Computed values

Task: estimate the DFT-PBEsol result for ScTiN2 (space group I41/amd).
Answer: volume 10.1 Å³/atom

Q: What does DFT-r2SCAN give for GePS (space group P2221)?
A: The volume is 24.2 Å³/atom.

Q: What does r²SCAN+U give for BeAlCrO4 (space group Pnma)?
A: The volume is 8.6 Å³/atom.

Q: What does vdW-DF3-opt2 give for SrY2Te8Se2 (space group P-4m2)?
A: The volume is 30.2 Å³/atom.

Task: estimate the r²SCAN+rVV10 result for CsCl-type CaHg.
Answer: volume 25.9 Å³/atom

Task: estimate the DFT-r2SCAN result for YMg9 (space group R-3m).
Answer: volume 23.8 Å³/atom

Task: estimate the DFT-r2SCAN result for Li2SnS2Cl2 (space group R-3m).
Answer: volume 22.0 Å³/atom

Task: estimate the r²SCAN+rVV10 result for Ag3TaTe4 (space group P-43m).
Answer: volume 32.1 Å³/atom

Task: estimate the r²SCAN+rVV10 result for KInS2 (space group R-3m).
Answer: volume 23.6 Å³/atom
When KInS2 (C2/c) is measured, the volume is 27.91 Å³/atom (diffraction).

Task: estimate the DFT-r2SCAN result for Co3ZnTlSb12 (space group R-3).
Answer: volume 23.6 Å³/atom

Q: What does r²SCANh give for Pb2HfO4 (space group P42/mbc)?
A: The volume is 18.0 Å³/atom.

Task: estimate the DFT-r2SCAN result for Nb17V6Tc8O16 (space group P4/mmm).
Answer: volume 12.9 Å³/atom